At the Stillinger-Weber (force field) level, Zn3SeTe2 (P63mc) shows a bulk modulus of 69 GPa. At the GLLB-SC level, rhombohedral NaSbTe₂ (R3̄m, No. 166) (under uniaxial strain of +3.6% in the [0001] direction, other dimensions fixed) shows a calculated bandgap energy of 1.43 eV. Measurements on unstrained NaSbTe2 (alloy, Fm-3m) find a band gap of 0.47 eV. According to PBE+D3(BJ), monoclinic HfPtS₄ (hafnium platinum sulfide) (P2/m, No. 10) ((100) in-plane biaxial strain of -0.75%) has a wavenumber of the lowest-lying optical phonon at the Brillouin zone centre (negative if imaginary) of -82.59 cm⁻¹. According to r²SCAN, cubic ordered Sn₀.₁₂₅Si₀.₈₇₅ (P4̄3m, No. 215) has a volumetric mass density of 3.017 g/cm³, an avg. NN distance rNN of 2.399 Å, a lattice parameter a of 5.578 Å and an avg. NN distance at the Sn site (4 neighbors) of 2.528 Å. According to GFN1-xTB (tight binding), trigonal ordered In₀.₂₅Ga₀.₇₅N (P3m1, No. 156) ((0001) in-plane biaxial strain of +0.5%) has a strain energy of 0.424 meV per atom and an average in-plane normal stress (+ tensile, − compressive) of 0.936 GPa. According to vdW-DF-cx, tetragonal Ru₃RhAl₄ intermetallic (P4/mmm, No. 123) (P4/mmm-type order, 33% pairs of dissimilar atoms) (remark: doubtful) has a density of electronic states g(E) within roughly 0.4 eV on either side of the Fermi level of 0.603 states/eV per atom. According to PBEsol, full-Heusler NbFe2Al (Fm-3m) has a calculated bandgap energy of 0.19 eV. According to PBE, SbCrN (P4/nmm) has a volume per atom of 16.6 A^3/atom. At the PBE level, tetragonal ordered PbS₀.₅Se₀.₅ (P4/mmm, No. 123) shows a calculated bandgap energy of 0.37 eV. As measured, PbS0.5Se0.5 (alloy, Fm-3m) has a band gap of 0.33 eV (300 K). According to LAK, orthorhombic Pd₃Cu₃Sb₂ (palladium copper antimonide) (Pmm2, No. 25) has a calculated bandgap energy of 0.00 eV. According to PET-OMAD-S (machine-learned potential), La5Sb3 (P63/mcm) has a volume per atom of 31.8 A^3/atom. According to PBEsol, TiSiC2 (P3m1) (on the lattice of ZrSiC2) (remark: doubtful) has a hole effective mass mh* harmonically averaged over directions of 1.720 mₑ.